{"compound": "Ta₇Mo", "space_group": "R3̄m", "system": "+2.4% uniaxial strain parallel to [11̄00]", "method": "PET-OMat-S (machine-learned potential)", "energy relative to the unstrained structure [meV per atom]": 3.223, "σ_uniaxial (tensile > 0) [GPa]": 2.466}
{"compound": "BaFeS₂O₈", "space_group": "P3̄m1", "system": "-0.75% uniaxial strain parallel to [0001]", "method": "PBEsol", "magnetization M [μ_B/atom]": 0.33}
{"compound": "Mn3AlTe6", "space_group": "Pm", "system": "at 4.5 GPa", "method": "PBEsol", "remark": "doubtful: the average over energy may be far from the value at the Fermi level itself, and can even change the other way", "density of electronic states g(E) within roughly 0.2 eV on either side of the Fermi level [states/eV per atom]": 0.499}
{"compound": "Ag₃AsS₃", "space_group": "R3c", "observed": "volume = 20.85 Å³/atom (63 K, diffraction)", "method": "PBEsol", "volume [Å3/atom]": 20.5}
{"compound": "Pu₃Sn", "space_group": "P4mm", "system": "(100) plane strained biaxially by +1.5%, remaining dimensions unchanged", "method": "PBEsol", "density of electronic states g(E) within roughly 0.4 eV on either side of the Fermi level [states/eV per atom]": 3.397, "average in-plane stress (σ_xx + σ_yy)/2 (tensile > 0) [GPa]": 2.010}
{"compound": "C₈H₂₈F₆N₂O₄V₂", "space_group": "P1̄", "system": "under an applied pressure of 0.5 GPa", "method": "HSE06+D3(BJ)", "magnetization M [μ_B/atom]": 0.04}
{"compound": "Sc3Zr3MnSb2", "space_group": "P-62m", "method": "PET-OMat-S (machine-learned potential)", "shear modulus (VRH average) [GPa]": 37.34, "aggregate Young's modulus Y (VRH) [GPa]": 97.54, "C11 [GPa]": 137.8, "C12 [GPa]": 63.87, "C13 [GPa]": 67.77, "C33 [GPa]": 93.55}
{"compound": "C₆H₃Cl₂NO₂", "space_group": "P2₁/m", "method": "SOGGA", "calculated band gap [eV]": 2.19}